First-principles data

At the GFN1-xTB (tight binding) level, Ge$_{3}$C (P$\bar{3}$m1) shows a mean atomic volume of 19.4 A^3/atom.
According to PBE, HfZr$_{3}$O$_{8}$ (P$\bar{4}$m2) has a mean atomic volume of 11.5 A^3/atom.
According to PBE+D3, hcp lithium metal has a mean atomic volume of 18.9 A^3/atom. Experimentally, it has a volume of 21.34 Å³/atom (78 K, diffraction).
At the PBE level, In$_{4}$GaSb$_{2}$As$_{3}$ (R3m) shows a mean atomic volume of 31.4 A^3/atom.
According to PBE, Zr$_{3}$CN$_{2}$ (Immm) (uniaxially strained by +1% along [001]) has a mean atomic volume of 12.6 A^3/atom.
According to PBEsol, Hf3ZrO8 (P-4m2) has a mean atomic volume of 10.9 A^3/atom.
At the PBEsol level, SiMoN2 (P4/mmm) shows a mean atomic volume of 9.7 A^3/atom.
According to LDA, PbTiTe3 (Amm2) has a mean atomic volume of 30.9 A^3/atom.
At the PET-OMAD-S (machine-learned potential) level, Sr2TiPbO6 (P4/mmm) shows a mean atomic volume of 13.4 A^3/atom.
According to PBE, Ti$_{3}$Pt$_{3}$Ge$_{2}$Si (I$\bar{4}$m2) ((001) in-plane biaxial strain of +1.5%) has a mean atomic volume of 17.8 A^3/atom.
At the PW91 level, ZnWF6 (R-3) shows a mean atomic volume of 14.2 A^3/atom.
At the rev-vdW-DF2 level, lead metastannate (PbSnO$_{3}$) (P4mm) shows a mean atomic volume of 14.0 A^3/atom. Measurements on PbSnO3 (Fd-3m) find a volume of 15.39 Å³/atom (diffraction).
At the EAM (force field) level, FePtPd$_{2}$ (Fm$\bar{3}$m) (under 6 GPa) shows a mean atomic volume of 13.3 A^3/atom.
According to r2SCAN, GeSc$_{2}$Se$_{2}$Te$_{2}$ (I$\bar{4}$m2) has a mean atomic volume of 26.6 A^3/atom.
According to PBEsol, Mg$_{2}$CrMoO$_{8}$ (Amm2) (uniaxially strained by -2.25% along [100]) has a mean atomic volume of 12.4 A^3/atom.
At the PBEsol level, Ag$_{5}$NiSn$_{2}$ (Pm) ((100) in-plane biaxial strain of +1%) shows a mean atomic volume of 17.3 A^3/atom.
At the GFN1-xTB (tight binding) level, CSi$_{2}$ (C2/m) ((100) in-plane biaxial strain of -0.8%) shows a mean atomic volume of 14.3 A^3/atom.
According to LDA, Co3Ni3Sb2 (P4mm) has a mean atomic volume of 12.0 A^3/atom.
At the PBE level, InAlN$_{2}$ (P3m1) (P3m1 ordered phase, 12% dissimilar pairs) shows a mean atomic volume of 13.3 A^3/atom.
According to PET-OMat-S (machine-learned potential), InGaP$_{2}$ (P3m1) ((0001) in-plane biaxial strain of -0.8%) has a mean atomic volume of 23.3 A^3/atom.
According to PET-OMat-S (machine-learned potential), V2PBr (Amm2) (at 10 GPa) has a mean atomic volume of 14.3 A^3/atom.
At the PBEsol level, AlGa$_{3}$O$_{6}$ (Cm) shows a mean atomic volume of 10.3 A^3/atom.
At the PBEsol level, tungsten trisulfide (WS$_{3}$) (P4/ncc) shows a mean atomic volume of 24.0 A^3/atom.
At the PBEsol level, hcp copper (P6$_{3}$/mmc) shows a mean atomic volume of 11.5 A^3/atom. In the lab, Cu (Fm-3m) shows a volume of 11.81 Å³/atom (diffraction).
At the optB86b-vdW level, Ta$_{2}$Nb$_{2}$AsP$_{3}$ (C2) shows a mean atomic volume of 16.2 A^3/atom.
According to PET-OMAD-S (machine-learned potential), GaAlNP (Pmm2) (uniaxially strained by +1.5% along [100]) has a mean atomic volume of 15.2 A^3/atom.
At the PBE level, silicon (Si) (I$\bar{4}$3m) (uniaxially strained by +3.6% along [001]) shows a mean atomic volume of 22.8 A^3/atom. In the lab, unstrained Si (Fd-3m) shows a volume of 20.02 Å³/atom (298 K, diffraction).
At the r2SCAN level, TaNb$_{2}$C$_{3}$ (C2/m) (C2/m ordered phase, 44% dissimilar pairs) shows a mean atomic volume of 11.2 A^3/atom.
According to PBEsol, Ag$_{2}$PdSn (Pmmn) has a mean atomic volume of 17.2 A^3/atom.
At the PET-MAD-S 1.6+D3(BJ) (machine-learned potential) level, B1 barium sulfide shows a mean atomic volume of 32.6 A^3/atom. In the lab, BaS (Fm-3m) shows a volume of 32.58 Å³/atom (diffraction).
At the LDA level, WAsI (P-6m2) (at 4 GPa) shows a mean atomic volume of 19.9 A^3/atom.
At the r2SCAN level, LiAg$_{2}$Sb (Fm$\bar{3}$m) shows a mean atomic volume of 19.1 A^3/atom.